Computed values

r²SCAN gives rhombohedral Ba2 Ga1 Mg3 (space group R-3m, no. 166) a reflectance (450 nm) of 51 %, a reflectance (550 nm) of 59 %, a reflectance (633 nm) of 61 % and a reflectance (650 nm) of 61 %.

r²SCAN+rVV10 gives triclinic C5H5F5O2Zn (space group P-1, no. 2) a nearest neighbours (H–C) of 1.09 Å, a nearest neighbours (C–O) of 1.24 Å, a nearest neighbours (C–F) of 1.33 Å and a nearest neighbours (Zn–C) of 1.94 Å.

r²SCAN gives orthorhombic Be1 F3 Rb1 (space group P212121, no. 19) a field gradient Vzz (Rb) of 4.01 ×10²¹ V/m², a field gradient's asymmetry (Rb) of 0.60, a quadrupole coupling size (Rb) of 12.9 MHz, a highest NQR line (Rb) of 6.85 MHz, a field gradient Vzz (Be) of -0.38 ×10²¹ V/m² and a field gradient's asymmetry (Be) of 0.71.

r²SCAN+U+rVV10 gives cubic Br6 Cl2 Na6 Ni1 (space group Fm-3m, no. 225) a distance to the next valence band of its spin of 0.06 eV.

r²SCAN gives hexagonal Eu1 Ga1 Ge1 (space group P63/mmc, no. 194) a mean Bader charge (Eu) of 1.29 e, a mean Bader charge (Ga) of -0.29 e and a mean Bader charge (Ge) of -1.00 e.

r²SCAN gives monoclinic Ce2 N4 Pa1 U1 (space group P2/m, no. 10) an energy of formation of -1.7 eV per atom.

r²SCAN gives tetragonal Ir1 Mg2 Pd1 (space group P4/mmm, no. 123) a reflectance (450 nm) of 60 %, a reflectance (550 nm) of 64 %, a reflectance (633 nm) of 64 % and a reflectance (650 nm) of 64 %.

r²SCAN predicts that orthorhombic B2 Co1 Mn2 (space group Cmmm, no. 65) has a site moments (Mn) of 2.71 μB, a site moments (Co) of 1.74 μB and a site moments (B) of -0.11 μB.

r²SCAN predicts that Bi3O2(AsO4)2 (space group P-1) has a volume of 14 Å³ per atom. Experimentally, it has a volume of 14.34 Å³/atom (diffraction).

r²SCAN with spin–orbit coupling predicts that tetragonal Cu1 La5 S8 (space group I-4, no. 82) has a valence spin splitting of 1 meV and a conduction spin splitting of 0.00 meV.

r²SCAN+U predicts that tetragonal titanium(III) oxyfluoride (space group P41212, no. 92) has a magnetisation of 0.33 T.

r²SCAN gives orthorhombic Au2 Ge1 Sb1 (space group Pmmn, no. 59) a theoretical band gap with spin-orbit coupling of 0.00 eV.